With revPBE, we obtain for TiO2 [P42/nmc, #137] a calculated smallest direct gap of 2.542 eV. As measured, TiO2 (anatase, I41/amd) has a smallest direct gap of 3.98 eV (experiment quoted from earlier work). Calculations on zincblende AlN (+2% uniaxial strain along [001]) with PBE yield a volume of 10.7 Å³ per atom. Experimentally, unstrained AlN (P63mc) has a volume of 10.43 Å³/atom (diffraction). With PBE, we obtain for NbC [P63mc, #186] (on the lattice of NbN) a mean distance to the nearest neighbour of 2.055 Å and a mean distance from the C site to its 4 nearest neighbours of 2.064 Å. Calculations on RbFeS2O8 [P-3m1, #164] with PBE+U yield a largest spin moment on one atom of 4.370 μB. Calculations on NbW [Cmmm, #65] with AM05+SOC yield a density of states at the Fermi level of 0.588 states/eV per atom and a mean Fermi velocity of 7.758 10⁵ m/s. Calculations on Cd3HgZn2Se6 [P3m1, #156] (+0.75% biaxial strain in the (0001) plane) with Stillinger-Weber (force field) yield a volume of 26.2 Å³ per atom. With GW (G0W0@PBEsol), we obtain for GaAlO3 [R3c, #161] (+1% biaxial strain in the (0001) plane) a calculated smallest direct gap of 6.383 eV. As measured, GaAlO3 (alloy, R-3c) has a band gap of 6.45 eV (film, XPS energy-loss onset). Calculations on CoNi3Ge2Si2 [Pm, #6] with PET-OMat-S (machine-learned potential) yield a shear modulus (Hill average) of 64.45 GPa, a Young's modulus (Hill average) of 170.0 GPa, a Poisson's ratio (Hill average) of 0.319, a longitudinal speed of sound in a polycrystal of 5.845 km/s, a transverse speed of sound in a polycrystal of 3.013 km/s and an elastic Debye temperature of 429.8 K. With r2SCAN, we obtain for NaLi2CuHfSe4 [P-42m, #111] a mean electron mass of 0.88 electron masses. With PBEsol, we obtain for Cu3Au-type ScPt3 a density of 16.96 g/cm³, a mean distance to the nearest neighbour of 2.794 Å, a lattice constant a of 3.951 Å and a mean distance from the Sc site to its 12 nearest neighbours of 2.794 Å. Measurements on it find a = 3.958 Å (ordered Cu3Au type). With PBEsol, we obtain for Bi4PO4Cl [C2/m, #12] (-3% biaxial strain in the (001) plane) a calculated smallest direct gap of 0.238 eV. With PBEsol, we obtain for thortveitite-type In2Ge2O7 [C2/m, #12] (+1.2% uniaxial strain along [001]) a longest distance from In to its first shell of neighbours of 2.216 Å and a mean transverse strain of -0.407 %.